At the GGA-PBE level, beta-MnB shows an E_form of -0.5 eV per atom. Experimentally, it has a formation enthalpy of -0.39 eV/atom (orthorhombic, 298.15 K).
According to OFR2, NbNi3 (Pmmn) has an E_form of -0.3 eV per atom. Measurements on it find a formation enthalpy of -127.2 kJ/mol (powder, calorimetry).
At the BEEF-vdW level, rock-salt ZrN shows an E_form of -1.7 eV per atom. As measured, ZrN (Fm-3m) has a formation enthalpy of -87 kcal/mol (298 K).
At the r²SCAN+D3 level, L12 ZrRh3 (Pm-3m) shows an E_form of -0.8 eV per atom.
According to r²SCAN+D3, hexagonal BiTeCl (#186) has an E_form of -0.7 eV per atom. When it is measured, the formation enthalpy is -165.2 kJ/mol, or -0.5709 eV/atom (298 K, from decomposition vapour pressure data).
At the SCAN level, cubic NaBrO₃ (#198) shows an E_form of -0.7 eV per atom. As measured, it has a formation enthalpy of -334.1 kJ/mol (298.15 K, National Bureau of Standards evaluation of thermochemical measurements).
According to rVV10, antiperovskite Fe₄N has an E_form of 0.0 eV per atom. When Fe4N (Pm-3m) is measured, the formation enthalpy is -11.09 kJ/mol (298 K).
At the optB86b-vdW level, CrB-type HfPt shows an E_form of -1.1 eV per atom. In the lab, it shows a formation enthalpy of -226 kJ/mol (experimental value quoted from Gachon et al.).